DFT results

Compound, Symmetry, System, Functional, Remark, Result, expt.
Hf2ZrTiO8, P-42m, -, r2SCAN, -, calculated minimum vertical band gap 3.798 eV, -
B2 VRu, No. 221, -, PBE, doubtful, mean Fermi velocity ⟨vF⟩ 2.839 10⁵ m/s, -
ordered Ge0.75Sn0.25, No. 115, -, PBEsol, -, θD from elastic constants 290.9 K, -
CoPt3GeSi3, No. 6, -, SevenNet-0 (machine-learned potential), -, ΔEf -0.62 eV atom⁻¹, -
In2GaAlN4, P3m1, "+1% biaxial strain in the (0001) plane, other dimensions held", PET-MAD-S 1.6 (machine-learned potential), -, strain energy per atom 3.135 meV atom⁻¹; mean in-plane stress (negative in compression) 3.729 GPa, -
TaNbP2, Imm2, -1% biaxial strain in the (010) plane, r2SCAN, -, volume 15.7 A^3/atom, -
SrAg2Hg, No. 63, -, BLYP, -, density of electronic states g(E) within roughly 0.2 eV on either side of the Fermi level 0.390 states/eV per atom, -
NiSnO2Cl2, -, "isolated sheet, ε = +1.5% along the shortest lattice translation, zero transverse strain", SevenNet-0 (machine-learned potential), -, "strain energy per atom 1.402 meV atom⁻¹; in-plane uniaxial stress (+ tensile, − compressive) 1.317 N/m", -
ordered Ga0.125Al0.875P, No. 160, -, PET-MAD-S 1.6 (machine-learned potential), -, volume 20.5 A^3/atom, -
ordered AlP0.5As0.5, No. 160, (0001) in-plane biaxial strain of +2.4%, HSE06@PBE, -, calculated minimum vertical band gap 2.528 eV, -
MnFeCoNi, No. 25, -, PBEsol, -, volume 10.6 A^3/atom, -
GeSi11, Cm, -, GFN1-xTB (tight binding), -, volume 22.2 A^3/atom, -
CaCr2CGe, No. 63, -, PBE, -, ΔEf -0.05 eV atom⁻¹, -
MgMnSe2, P-4m2, at 1.5 GPa, SevenNet-l3i5 (machine-learned potential), -, volume 25.7 A^3/atom, -
Ge2Pb3C3Sn2, No. 160, -, AM05, -, ΔEf 0.96 eV atom⁻¹, -
YNbSe4, P-6m2, -, LDA, -, volume 23.0 A^3/atom, -
wurtzite InP, P63mc, +4.5% uniaxial strain along [0001], PET-OMat-S (machine-learned potential), -, strain energy per atom 17.30 meV atom⁻¹; longitudinal stress in uniaxial tension (+) or compression (−) 4.564 GPa, -
silicon dicarbide, No. 164, (0001) in-plane biaxial strain of +0.5%, PBEsol, -, a-axis length 2.929 Å; unit cell dimension c 7.413 Å; mass per unit volume 3.142 g/cc; mean NN distance 1.633 Å; shortest center-to-vertex distance in the Si coordination polyhedron 1.836 Å; longest Si bond length in the first coordination shell 1.836 Å, -
ordered Hf0.5Ti0.5Ge, No. 31, -, PBEsol, -, volume 16.9 A^3/atom, -
Pt2NiAg2Cu7, No. 47, "ε_biax = -3.6% in the (001) plane, all other strains zero", PBE, -, density of electronic states g(E) within roughly 0.4 eV on either side of the Fermi level 0.441 states/eV per atom; strain energy per atom 38.27 meV atom⁻¹; mean in-plane stress (negative in compression) -14.03 GPa, -
fluorite hafnium dihydride, -, -, PW91, -, volume 8.8 A^3/atom, HfH2 (I4/mmm): volume = 8.79 Å³/atom (diffraction)
brookite TiO2, Pbca, "-3% uniaxial strain along [001], other dimensions held", Buckingham (force field), -, strain energy per atom 10.42 meV atom⁻¹; longitudinal stress in uniaxial tension (+) or compression (−) -10.84 GPa, -
yttrium zirconate, No. 227, (001) in-plane biaxial strain of -0.8%, PET-OMat-S+D3(BJ) (machine-learned potential), -, volume 13.0 A^3/atom, -
ZrWN2, No. 187, -, LDA, -, density of electronic states g(E) within roughly 0.2 eV on either side of the Fermi level 0.171 states/eV per atom; mean Fermi velocity ⟨vF⟩ 2.904 10⁵ m/s, -
Ga4NPAs2, No. 38, -, PBEsol, -, volume 18.9 A^3/atom, -
beta-TaNO, P21/c, -3.6% uniaxial strain along [001], HSE06@PBE, -, calculated minimum vertical band gap 3.214 eV, "unstrained TaNO (P21/c): smallest direct gap = 2.67 eV (powder, optical)"
Sr2ZrTiO6, No. 99, -, SevenNet-0 (machine-learned potential), -, ΔEf -3.19 eV atom⁻¹, -
ZnSnN2, Cm, -, LDA, doubtful: it includes the strain energy of another functional's geometry, energy per atom referenced to the Pna21 atomic arrangement 114.5 meV atom⁻¹, -
nantokite (cuprous chloride), -, -, PBE, -, Voigt–Reuss–Hill shear modulus 10.35 GPa; E_VRH 29.01 GPa; total energy per atom referenced to the wurtzite (B4) structure -1.24 meV atom⁻¹; Poisson's ratio (Hill) 0.402; isotropic aggregate VP 3.924 km/s, "shear modulus = 8.78 GPa (zincblende, Hill average from single-crystal stiffnesses, ultrasonic pulse), Young's modulus = 24.8 GPa, Poisson's ratio = 0.396 (zincblende, Hill average from single-crystal stiffnesses, ultrasonic pulse), longitudinal speed of sound = 3.512 km/s (zincblende, Hill average from single-crystal stiffnesses, ultrasonic pulse)"
Pb3P2As4I4, No. 156, -, rev-vdW-DF2, doubtful, density of electronic states g(E) within roughly 0.4 eV on either side of the Fermi level 0.556 states/eV per atom, -
HfWN2, No. 156, -, PBE, doubtful: it includes the strain energy of another functional's geometry, ΔEf -0.56 eV atom⁻¹, -
hafnium disulphide, -, "isolated sheet, -2% uniaxial strain along the shortest lattice vector", PET-OMat-S (machine-learned potential), -, "strain energy per atom 3.628 meV atom⁻¹; in-plane uniaxial stress (+ tensile, − compressive) -1.543 N/m", -